Calculated properties

We ran AM05 on rhombohedral NaAgGa2O4 (space group R-3m) (1 + 1 superlattice) and found that its average volume per atom is 12.3 Å³ per atom.

We ran SG4 on coloradoite (HgTe) (+2% uniaxial strain along [111]) and found that its average volume per atom is 34.9 Å³ per atom. Measurements on unstrained HgTe (F-43m) find a volume of 34.01 Å³/atom (diffraction).

When rhombohedral ordered In0.8Al0.2N (space group R3m) (-1.5% uniaxial strain along [1-100]) is calculated with PET-OMat-S (machine-learned potential), the average volume per atom is 14.9 Å³ per atom.

We ran HSE on tetragonal Mg2AgAlSe4 (space group I-42m) (+0.8% biaxial strain in the (001) plane) and found that its average volume per atom is 25.6 Å³ per atom.

We ran GGA-PBEsol on trigonal GaGeP (space group P3m1) and found that its average volume per atom is 21.0 Å³ per atom.

We ran GAM on tetragonal In2SnTe (space group I-42d) and found that its average volume per atom is 41.2 Å³ per atom.

We ran PET-OMat-S (machine-learned potential) on Zr2C (space group P-31m) and found that its average volume per atom is 16.9 Å³ per atom.

When monoclinic La6Te4SO (space group C2/m) is calculated with HSE, the average volume per atom is 29.0 Å³ per atom.

We ran GGA-PBEsol on tetragonal ordered PbS0.2Se0.8 (space group I4/mmm) and found that its average volume per atom is 27.9 Å³ per atom.

We ran GGA-PBEsol on tetragonal ordered In0.5Al0.5Sb (space group P-4m2) (+1% biaxial strain in the (001) plane) and found that its average volume per atom is 31.9 Å³ per atom.

When orthorhombic ordered Sn0.4Ge0.3Si0.3 (space group Imm2) is calculated with GFN1-xTB (tight binding), the average volume per atom is 26.7 Å³ per atom.

When orthorhombic YCu3Ga2 (space group Cmmm) is calculated with r²SCAN, the average volume per atom is 15.5 Å³ per atom.

When B2 ScRu (space group Pm-3m) is calculated with MS0, the average volume per atom is 16.4 Å³ per atom. Experimentally, it has a volume of 16.43 Å³/atom (diffraction).

When tetragonal Mg2CdZnO4 (space group P-4m2) is calculated with r²SCAN, the average volume per atom is 12.8 Å³ per atom.

We ran r²SCAN on hexagonal RbY2InS4 (space group P-6m2) (-2% biaxial strain in the (11-20) plane) and found that its average volume per atom is 25.9 Å³ per atom.

We ran rigid-ion Morse (force field) on orthorhombic MgZrTiO5 (space group Cmc21) and found that its average volume per atom is 12.7 Å³ per atom.

We ran GGA-PBEsol on GaIn3Sb3As (space group Pmm2) and found that its average volume per atom is 31.4 Å³ per atom.

We ran LAK on cubic ScPdCuZn (space group F-43m) and found that its average volume per atom is 16.1 Å³ per atom.

When hexagonal ZrO is calculated with BLYP, the average volume per atom is 13.6 Å³ per atom. Experimentally, ZrO (Fm-3m) has a volume of 12.33 Å³/atom (diffraction).

We ran r²SCAN+SOC on tetragonal ordered Cd0.5Zn0.5Se (space group I-42d) and found that its average volume per atom is 25.6 Å³ per atom.

When GeP (space group C2/m) is calculated with r²SCAN+D3(BJ), the average volume per atom is 21.7 Å³ per atom.

When In3AlP3As (space group Amm2) (-1.2% biaxial strain in the (010) plane) is calculated with r²SCAN, the average volume per atom is 24.6 Å³ per atom.

We ran r²SCAN on tetragonal Ti4NiZn (space group P4/mmm) and found that its average volume per atom is 15.3 Å³ per atom.

When trigonal Zr3Nb2MoN6 (space group P3m1) is calculated with vdW-DF2, the average volume per atom is 12.0 Å³ per atom.